We ran PET-OMat-S (machine-learned potential) on tetragonal Cu2ZnSnS4 (space group I-42m) (+1.5% uniaxial strain along [100]) and found that its volume is 20.4 Å³ per atom. In experiments on unstrained Cu2ZnSnS4 (I-4), the volume is 20.02 Å³/atom (293 K, diffraction).
We ran MEAM (force field) on hexagonal MnFe (space group P-6m2) and found that its volume is 12.0 Å³ per atom.
When monoclinic WNb2C3 (space group Cm) is calculated with HSE12, the volume is 11.0 Å³ per atom.
We ran MS-B86bl on monoclinic SnSi7 (space group Pm) and found that its volume is 21.9 Å³ per atom.
When tetragonal Sc2RuIn (space group P4/mmm) (at 4.5 GPa) is calculated with mBEEF, the volume is 18.6 Å³ per atom. As measured, Sc2RuIn (P4/mmm) at ambient pressure has a volume of 19.23 Å³/atom (293 K, diffraction).
When orthorhombic PbSn (space group Pmma) is calculated with MS0, the volume is 37.8 Å³ per atom.
We ran DFT (r2SCAN) on tetragonal RbLiMgSe2 (space group I-4m2) and found that its volume is 26.2 Å³ per atom.
We ran Stillinger-Weber (force field) on orthorhombic Cd4SSe3 (space group Pmn2_1) (at 4.5 GPa) and found that its volume is 25.0 Å³ per atom.